Within LDA+SOC, AlB2-type niobium diboride (space group P6/mmm) is found to have a density of states within about 0.2 eV of the Fermi energy of 0.345 states/eV per atom and a Fermi-surface average of vF of 8.109 10⁵ m/s.
α-tin(II) oxide (+1.2% biaxial strain in the (001) plane) was studied in PBE+D3(BJ), where its a equals 3.884 Å, its unit-cell parameter c equals 4.709 Å, its calculated density equals 6.299 g/cm^3, its mean NN distance equals 2.255 Å, its smallest first-neighbour distance of tin equals 2.255 Å and its longest Sn bond length in the first coordination shell equals 2.255 Å. When unstrained SnO (litharge type (B10), P4/nmm) is measured, a = 3.793 Å. When unstrained SnO (tetragonal, P4/nmm) is measured, the density is 6.446 g/cm³.
Within DFT-PBE, cubic ordered Mg0.75Zn0.25O (space group Pm-3m) (-4.5% uniaxial strain along [111], other dimensions held) is found to have a mean NN distance of 2.105 Å, a smallest first-neighbour distance of magnesium of 2.105 Å and a longest Mg bond length in the first coordination shell of 2.105 Å.
CuPt-type In0.5Ga0.5P (+1.5% biaxial strain in the (0001) plane) was studied in DFT-PBEsol, where its average electron effective mass equals 0.05 m₀. As measured, In0.5Ga0.5P (partially ordered, R3m) has an electron mass of 0.08 m_e (film, from linear shift of interface free-electron to acceptor line in GaAs/In0.5Ga0.5P heterostructure, magneto-photoluminescence).
hexagonal Co6 Ge3 Si3 Ti1 (space group P6mm) was studied in rSCAN, where its density of states within about 0.4 eV of the Fermi energy equals 0.553 states/eV per atom, its spin polarization near the Fermi level equals -2.01 % and its largest single-site spin moment (m_max) equals 0.434 μ_B.
cubic Ag1 Al1 Cl6 K2 (space group Fm-3m) (-0.8% biaxial strain in the (001) plane) was studied in PET-MAD-S 1.6+D3(BJ) (machine-learned potential), where its cell volume per atom equals 24.5 Å³ per atom.
monoclinic Ag2 Cu1 Sn1 (space group Pm) was studied in DFT-r2SCAN, where its cell volume per atom equals 17.3 Å³ per atom.
Within DFT (LDA), galena (lead monosulfide) (remark: without LO-TO splitting) is found to have a highest phonon wavenumber at q = 0 (without LO–TO splitting) of 93 cm⁻¹. Experimentally, it has a highest zone-centre phonon of 65 cm⁻¹ (at 300 K).
Within DFT-PBE, monoclinic In1 N3 Sc2 (space group C2/m) (C2/m order with 50% unlike pairs) is found to have a cell volume per atom of 12.0 Å³ per atom.
cubic La1 Lu3 S4 (space group Pm-3m) was studied in DFT-PBE, where its bulk modulus equals 95 GPa.
Within optB86b-vdW, La4S3Te3 (space group R3m) is found to have a calculated direct band gap of 0.981 eV.
monoclinic Co8 Ir1 Ta2 Ti1 (space group Cm) (-1% biaxial strain in the (001) plane) was studied in PET-OMat-S (machine-learned potential), where its cell volume per atom equals 12.1 Å³ per atom.
α-cristobalite germanium(IV) oxide (+2.4% biaxial strain in the (001) plane) was studied in HSE06@PBE, where its calculated bandgap energy equals 5.27 eV. In the lab, unstrained GeO2 (rutile, P42/mnm) shows a band gap of 4.6 eV.
Within HSE06@PBE, a 2D form of indium(II) selenide (+0.75% biaxial strain in its plane) is found to have an ionization energy of 6.34 eV.
Within PET-OMAD-S+D3(BJ) (machine-learned potential), tetragonal silicon(IV) oxide (space group I-42d) (at 8 GPa) is found to have a cell volume per atom of 11.3 Å³ per atom. Experiment gives SiO2 (P3221) at ambient pressure a volume of 12.56 Å³/atom (298 K, diffraction).
Pb2HfTiO6 (space group I4mm) was studied in DFT-PBE, where its orientationally averaged effective hole mass (harmonic average) equals 0.521 m₀.
trigonal Ga1 In1 N1 Sb1 (space group P3m1) (at 1 GPa) was studied in DFT (LDA), where its density of states within about 0.4 eV of the Fermi energy equals 0.283 states/eV per atom.
Within GLLB-SC, monoclinic magnesium zirconium trioxide (space group Cm) (-3.6% biaxial strain in the (001) plane) (remark: doubtful) is found to have an average electron effective mass of 1.67 m₀.
hexagonal Co3 Cu3 Nb1 Ta1 (space group P-6m2) (+2.4% biaxial strain in the (11-20) plane) was studied in r²SCAN+rVV10+SOC, where its density of states within about 0.2 eV of the Fermi energy equals 0.758 states/eV per atom.
Within DFT-PBEsol, hexagonal C2 Si1 Zr1 (space group P63mc) (remark: without LO-TO splitting) is found to have a highest phonon wavenumber at q = 0 (without LO–TO splitting) of 820 cm⁻¹.
hexagonal Ga4 Ti5 (space group P63/mcm) (-0.8% biaxial strain in the (0001) plane) was studied in PET-MAD-S 1.6 (machine-learned potential), where its cell volume per atom equals 15.7 Å³ per atom. Experiment gives unstrained Ga4 Ti5 (P63/mcm) a volume of 16.21 Å³/atom (diffraction).
hexagonal C2 Cr1 Ta1 (space group P-6m2) was studied in DFT-PBE, where its density of states within about 0.2 eV of the Fermi energy equals 0.678 states/eV per atom and its Fermi-surface average of vF equals 3.460 10⁵ m/s.
Within DFT-PBE, Ni2In3 (space group P-3m1) (at 3 GPa) is found to have a density of states within about 0.2 eV of the Fermi energy of 0.316 states/eV per atom.
Within PBEsol0, monoclinic In6 Te7 (space group P21/m) (at 4 GPa) is found to have a calculated bandgap energy of 0.00 eV.